Calculated properties

r2SCAN run on Fe3Co2 (R-3m) finished: B_0 = 194 GPa
r²SCAN+U run on Fe9O10 (P-1) finished: computed minimum direct energy gap = 1.30 eV
diffusion Monte Carlo on cohesion (with LDA's fixed nodes, against r²SCAN) run on γ-LiIO3 finished: DMC correction to the cohesive energy = -0.11 eV atom⁻¹
r²SCAN+U run on TlMnF6 (P-1) finished: B_0 = 25 GPa
r2SCAN run on hexagonal Mn3Ga finished: ρ = 6.70 g cm⁻³, E_hull (compound itself excluded from the hull) = 19 meV atom⁻¹, cohesive energy (E_coh) = 3.28 eV atom⁻¹, total DOS at the Fermi energy = 0.59 per eV per atom; vs measured: Mn3Ga (tetragonal, I4/mmm): density 7184 kg/m³ (300 K, from X-ray cell)
r2SCAN run on La2Zr2O7 (Fd-3m), (110) surface finished: surface energy γ = 1.3 J/m^2
r²SCAN+rVV10 run on Cs2NaYCl6 (Fm-3m) finished: B_0 = 25 GPa
r2SCAN run on CaLu2O4 (Pnma) finished: atomic volume = 13 Å³/atom; vs measured: volume 13.29 Å³/atom (diffraction)
PBEsol+DMFT at 600 K with a fixed double counting, paramagnetic run on Mn2Ni (Pnma) finished: gap in the paramagnetic DMFT spectral function = 0.0 eV, largest instantaneous local magnetic moment along one axis from DMFT = 3.68 Bohr magnetons, long-lived local magnetic moment (DMFT) = 3.52 Bohr magnetons
r2SCAN run on Ti8Sb (I4/mmm) finished: atomic volume = 18 Å³/atom
r2SCAN run on Sc3RhO6 (R-3) finished: strain at ultimate tensile strength (UTS) = 16 %, ideal tensile strength in the [001] direction = 24.2 GPa
r2SCAN run on Ti5N2 (C2/c) finished: B_0 = 183 GPa
HSE06 run on β-Sr2CrO4 finished: HSE06-calculated average altermagnetic (AM) splitting of opposite-spin bands = 0.0008 eV
r2SCAN run on LaThCo4 (R3m) finished: ΔH_f = 0.0 eV atom⁻¹
r²SCAN+U+rVV10 run on TiV2O4 (Fd-3m) finished: modulus of rigidity = 66 GPa, Young's modulus E = 178 GPa
r2SCAN run on NaCl-type ZnS finished: ρ = 4.99 g cm⁻³, cohesive energy (E_coh) = 2.88 eV atom⁻¹; vs measured: ZnS (hexagonal, P63mc): density 3980 kg/m³, or 3.98 g/cm³ (298 K); ZnS (sphalerite, F-43m): cohesive energy 3.17 eV per atom